| Crystal | Space group | Case | Method | Remark | Result | measured |
|---|---|---|---|---|---|---|
| tetragonal copper niobium antimonide (CuNb2Sb3) | P-4m2 | - | optB88-vdW | - | DOS near EF (about ±0.2 eV) 0.597 states/eV per atom; Voigt–Reuss–Hill shear modulus 69.99 GPa; Young's modulus (Voigt–Reuss–Hill average) 174.7 GPa; C11 181.2 GPa; C12 92.07 GPa; C13 71.17 GPa | - |
| orthorhombic Rh-Al compound Rh2Al3 | Fddd | - | DFT (LDA) | doubtful: it includes the strain energy of another functional's geometry | E_f -0.85 eV per atom | - |
| rhombohedral AlHgN3O6 | R3 | - | DFT (r2SCAN) | - | mean atomic volume 19.4 Å³/atom | - |
| tetragonal chromium platinum nickel phosphide (CrPt4NiP) | P4/mmm | - | hybrid DFT (HSE06) | doubtful | E_f -0.48 eV per atom | - |
| NiPtSi4 | P21212 | on the lattice of NiPtGe4 | DFT (r2SCAN) | - | DOS near EF (about ±0.4 eV) 0.377 states/eV per atom | - |
| MgCd3SSe3 | P3m1 | - | DFT (PBEsol) | - | C13 38.22 GPa; C33 81.78 GPa; C44 13.04 GPa; Poisson's ratio (Hill) 0.369; polycrystalline longitudinal sound velocity 3.866 km/s; speed of sound (shear waves, polycrystal) 1.764 km/s | - |
| trigonal cesium scandium manganese bromide (CsScMnBr6) | P312 | - | MS1 | doubtful: it includes the strain energy of another functional's geometry | E_f -1.68 eV per atom | - |
| cinnabar-type HgSe | P3221 | - | r²SCAN+rVV10 | - | mean atomic volume 26.4 Å³/atom | HgSe (F-43m): volume 28.07 Å³/atom (diffraction) |
| tetragonal potassium thallium niobium oxide (K2TlNbO4) | I-42m | - | DFT (r2SCAN) | doubtful | conduction-band effective mass 1.10 mₑ | - |
| tetragonal calcium tin zinc oxide (CaSn2Zn3O6) | P4mm | - | r²SCAN+D3(BJ) | - | E_f -1.57 eV per atom | - |
| AuAlSiSe4 | I-4 | - | MACE-MPA-0 (machine-learned potential) | - | E_f -0.47 eV per atom | - |
| rhombohedral AlGa6P6Sb | R3m | - | DFT (PBEsol) | - | mean atomic volume 21.2 Å³/atom | - |
| perovskite potassium tantalate | - | (110) plane strained biaxially by +0.5% | DFT (r2SCAN) | - | mean atomic volume 12.8 Å³/atom | unstrained KTaO3 (Pm-3m): volume 12.69 Å³/atom (298 K, diffraction) |
| MgGeO3 | P4mm | on the lattice of MgTiO3 | rev-vdW-DF2 | - | calculated smallest direct gap 0.888 eV | unstrained MgGeO3 (Pbca): optical gap 5.68 eV (polycrystal, 295 K, diffuse reflectance) |
| orthorhombic V-Co compound V5Co | Cmmm | (001) plane strained biaxially by +0.75% | PET-OMat-S (machine-learned potential) | - | mean atomic volume 12.9 Å³/atom | - |
| tetragonal Pd-Ni-Ag-Sn compound Pd4NiAgSn2 | P4/nmm | - | DFT (r2SCAN) | - | D_calc 10.84 g/cm³; avg. NN distance rNN 2.757 angstrom; lattice constant a 4.175 angstrom; lattice parameter c 14.58 angstrom; mean Ni-site bond distance (CN = 8) 2.719 angstrom | - |
| delafossite silver indium oxide | R-3m | - | RPA@r²SCAN | doubtful: it includes the strain energy of another functional's geometry | E_f -1.25 eV per atom | - |
| orthorhombic Au-Cu compound Au2Cu | Cmcm | (001) plane strained biaxially by +1% | DFT (r2SCAN) | - | mean atomic volume 15.8 Å³/atom | - |
| trigonal barium hafnium vanadium oxide (BaHfV2O8) | P-3m1 | - | vdW-DF-C09 | - | calculated band-gap energy 3.04 eV | - |
| Li2HgGeTe2S2 | C2 | - | DFT (r2SCAN) | - | mean atomic volume 26.2 Å³/atom | - |
| chalcopyrite InAuTe2 | - | - | optB88-vdW | without LO-TO splitting | maximum zone-center phonon frequency (no LO-TO splitting) 158 cm^-1 | - |
| Au4Hg3 | Immm | - | hybrid DFT (HSE06) | doubtful: it relaxed to a cell whose proportions differ from the given one's by over 8% | DOS near EF (about ±0.2 eV) 0.249 states/eV per atom | - |
| rhombohedral Ag3AsSe3 | R3c | - | PET-MAD-S 1.6 (machine-learned potential) | - | mean atomic volume 24.0 Å³/atom | volume 23.06 Å³/atom (diffraction) |
| Co11Si5 | Pm-3m | - | r²SCAN+rVV10 | - | mean atomic volume 10.5 Å³/atom | - |